Simulation summary

Calculations on B substituting for Cu in chalcopyrite CuAlSe2 in I-42d (1 in 8) with PBEsol (remark: doubtful) yield a net μ_spin per cell of 0.376 Bohr magnetons and a largest local magnetic moment (spin contribution) of 0.052 Bohr magnetons.

Calculations on TiCu2Ag2Al in Amm2, #38 with LDA (remark: doubtful: it includes the strain energy of another functional's geometry) yield a formation energy per atom of -0.1 eV per atom.

With LDA, we obtain for a neutral Tl-on-Ca antisite in CaTl3 in Pm-3m, #221 (32-atom supercell, Ca-rich conditions) (remark: doubtful: it includes the strain energy of another functional's geometry) a formation enthalpy of 1.9 eV.

With PBEsol, we obtain for MoIn2SbO8 in Cmmm, #65 (remark: not the ground state; doubtful) a calculated widest DOS gap near the Fermi level EF of 0.318 eV.

With r2SCAN+D3(BJ), we obtain for CdSbI in P21/m, #11 a lowest optical-branch frequency at the BZ center (negative for an imaginary mode) of 13.02 cm-1.

With SCAN, we obtain for a neutral Al vacancy defect (next to 4 P) in GaAl5P3Sb3 in Pmm2, #25 (24 atoms per supercell) (remark: doubtful: the moment doesn't fit the electron count, so bands are partly filled on this k-mesh) a net μ_spin per cell of 2.111 Bohr magnetons and a largest local magnetic moment (spin contribution) of 0.276 Bohr magnetons.

With PBEsol, we obtain for Ca2CdSb2(100) in Cmc21, #36 (slab thickness = 9.2 Å) an E_vac − E_CBM of 3.4 eV.

Calculations on V substituting for Mo (next to 8 Mo and 4 Ni) in Mo6PtNi in P4/mmm (1 in 24) with r2SCAN yield a cell parameter a of 3.910 Å, a c-axis lattice parameter of 7.726 Å, an average nearest-neighbor distance at the 12-coordinate dopant site of 2.705 Å and a change in average atomic volume of -0.455 %.

Calculations on IrAl3 in P63/mmc, #194 with LDA yield a D(E) averaged from about 0.4 eV below to about 0.4 eV above EF of 0.228 states/eV per atom.

Calculations on NbW2Al in Immm with LDA yield a calculated energy gap of 0.0 eV.

With AM05, we obtain for CaMn4Al8 in I4/mmm (remark: not the ground state; doubtful) a D(E) averaged from about 0.4 eV below to about 0.4 eV above EF of 0.759 states/eV per atom.

Calculations on Se-site I in NaAlSe2 in C2/c, #15 (1 in every 16 substituted) with r2SCAN yield a cell parameter a of 8.669 Å, a length of lattice vector b of 9.253 Å, a c-axis lattice parameter of 6.350 Å, an average nearest-neighbor distance at the 2-coordinate dopant site of 2.875 Å and a change in average atomic volume of 2.975 %.

With PBEsol, we obtain for CaAuBi2 in I4/mmm an average volume per atom of 26 Å^3/atom.

With MN12-L, we obtain for rock-salt HfN in Fm-3m a calculated energy gap of 0.0 eV. Measurements on HfN (Fm-3m) find a band gap of 0 eV (a metal, no gap).

Calculations on TlGaO2(010) in Ima2, #46 (slab thickness = 4.0 Å) with LDA yield an E_vac − E_CBM of 3.3 eV.

With PBEsol, we obtain for BaAgSi in P213, #198 a D(E) averaged from about 0.4 eV below to about 0.4 eV above EF of 0.515 states/eV per atom.